Computed values

With PBEsol+D3, we obtain for rutile MgF2 in P42/mnm (-3% biaxial strain in the (001) plane) a volume of 10.4 Å3/atom. In experiments on unstrained MgF2 (P42/mnm), the volume is 10.87 Å³/atom (diffraction). With PET-OMAD-S (machine-learned potential), we obtain for half-Heusler HfPtPb in F-43m a bulk elastic modulus of 131 GPa. Calculations on trigonal LiYbAu₂P₂ in P3̄m1, trigonal (at the lattice parameters of LiYbCu₂P₂) with r²SCAN yield a bulk elastic modulus of 168 GPa. Calculations on ZnIn5 in Cmmm with r2SCAN+SOC yield a density of electronic states g(E) within roughly 0.2 eV on either side of the Fermi level of 0.418 states/eV per atom.